Calculated properties

According to r²SCAN, AlScN2 (11-20) (space group P3m1) (slab thickness = 10.0 Å) has an ionization potential (IP) of 4.4 eV.

According to r2SCAN+rVV10, the (11-20) surface of Ga2AlAs3 (space group P3m1) (10.0 Å film) has an ionization potential (IP) of 5.3 eV.

At the PBE0@PBE level, hexagonal zinc(II) selenide (11-20) (slab thickness = 4.0 Å) shows an ionization potential (IP) of 7.1 eV. When ZnSe (F-43m) is measured, the ionisation energy is 6.7 eV (approximate value).

According to GGA-PBEsol, the (110) surface of Pb5SSe4 (space group I4/mmm) (12.1 Å film) has an ionization potential (IP) of 4.4 eV.

At the HSE06 level, a sheet of BiSbSeTe2 (space group Pm) (2 layers) (remark: doubtful) shows an ionization potential (IP) of 5.0 eV.

According to GGA-PBEsol, Al3ScO6 (10-10) (space group P-3m1) (slab thickness = 10.9 Å) has an ionization potential (IP) of 6.3 eV.

According to r2SCAN+D3(BJ)-ATM, a 2D slab of MgCdCl4 (space group C2/m) (5-layer slab) has an ionization potential (IP) of 8.2 eV.

According to HSE06@PBE, zincblende zinc(II) oxide (110) (slab thickness = 6.5 Å) has an ionization potential (IP) of 7.5 eV. Measurements on ZnO (P63mc) find an ionisation energy of 7.3 eV (n-type, photoelectric emission).

According to r²SCAN, GaScY2N4 (010) (space group Cm) (slab thickness = 8.1 Å) has an ionization potential (IP) of 3.4 eV.

According to HSE06@PBE, SnGeSeTe (11-20) (space group R3m) (slab thickness = 6.3 Å) has an ionization potential (IP) of 4.7 eV.

At the GGA-PBE level, the (001) surface of cubic CsO4Cl (space group F-43m) (8.1 Å film) shows an ionization potential (IP) of 7.1 eV.

According to PW91, the (111) surface of Mg3P2 (magnesium phosphide) (space group Pn-3m) (slab thickness = 13.8 Å) has an ionization potential (IP) of 4.2 eV.

According to PBE+D4, a sheet of gamma-GaSe (space group R3m) (1 layer) has an ionization potential (IP) of 5.8 eV. Measurements on GaSe (P-6m2) find an ionisation energy of 5.4 eV (ultraviolet photoemission in ultrahigh vacuum).

According to WC, In5PAs4 (11-20) (space group R3m) (slab thickness = 8.6 Å) has an ionization potential (IP) of 5.0 eV.

According to r2SCAN+D3(BJ), the (10-10) surface of wurtzite AlN (space group P63mc) (16.3 Å film) has an ionization potential (IP) of 5.8 eV. When AlN (P63mc) is measured, the ionisation energy is 9.5 eV (air-exposed epitaxial film, unchanged after sputter and anneal, synchrotron ARUPS).

At the rev-vdW-DF2 level, a 2D slab of Sn2S3Se (space group Cm) (1L) (remark: doubtful) shows an ionization potential (IP) of 6.4 eV.

At the r2SCAN+D3(BJ) level, the (100) surface of Cd3SeS2 (space group Imm2) (8.4 Å film) shows an ionization potential (IP) of 6.2 eV.

At the PBE+D3(BJ) level, a 2D slab of GaInSSe (space group R3m) (1L) shows an ionization potential (IP) of 5.9 eV.

According to PBE+D3(BJ), a 2D slab of β-hafnium nitride iodide (1L) has an ionization potential (IP) of 5.0 eV.

According to SCAN, a (010) thin film of InScYN3 (thickness ≈ 7 Å, indices referred to the ordered cell, Al substituted for the outermost Y) has an ionization potential (IP) of 4.9 eV.

According to LDA, a sheet of 2H-MoTe2 (space group P63/mmc) (2 layers) has an ionization potential (IP) of 5.0 eV. Experimentally, MoTe2 (P63/mmc) has an ionisation energy of 4.9 eV ((0001) face, photoemission).

According to B3LYP, the (001) surface of TiO2 (space group Pnma) (18.1 Å film) has an ionization potential (IP) of 7.7 eV. Experiment gives TiO2 (P42/mnm) an ionisation energy of 7.36 eV (single crystal, (001) face, photoelectron spectroscopy).

According to HSE06@PBE, AlB3N2P2 (010) (space group Cm) (slab thickness = 6.1 Å) has an ionization potential (IP) of 5.3 eV.

At the GGA-PBE level, AlGa3P3As (11-20) (space group R3m) (slab thickness = 3.9 Å) shows an ionization potential (IP) of 5.5 eV.

According to GGA-PBEsol, the (001) surface of rock-salt AgCl (space group Fm-3m) (5.4 Å film) has an ionization potential (IP) of 5.7 eV. Measurements on AgCl (Fm-3m) find an ionisation energy of 6 eV (photoemission threshold).

According to GGA-PBE, a sheet of Sc2Ge2S5 (space group P-3m1) (2 layers) has an ionization potential (IP) of 5.9 eV.

At the LDA level, Al3GaAs4 (11-20) (space group R3m) (slab thickness = 8.0 Å) shows an ionization potential (IP) of 5.4 eV.

At the GGA-PBEsol level, the (11-20) surface of delafossite CuInO2 (space group R-3m) (5.0 Å film) shows an ionization potential (IP) of 4.7 eV.

According to r²SCAN, Li2HCl (10-10) (space group R-3m) (slab thickness = 4.8 Å) has an ionization potential (IP) of 5.9 eV.

At the HSEsol level, a 2D slab of MoWS4 (space group Pmmn) (3-layer slab) shows an ionization potential (IP) of 5.7 eV.

According to HSE06@PBE, neutral antisite selenium on the sulfur sublattice (site 3 of 3) in a sheet of W2S3Se (periodic cell with 36 atoms) (remark: doubtful) has an ionization potential (IP) of 5.5 eV.

According to HSE06@PBE, a 2D slab of Hf3S5Te (space group R3) (1L) (remark: doubtful) has an ionization potential (IP) of 6.2 eV.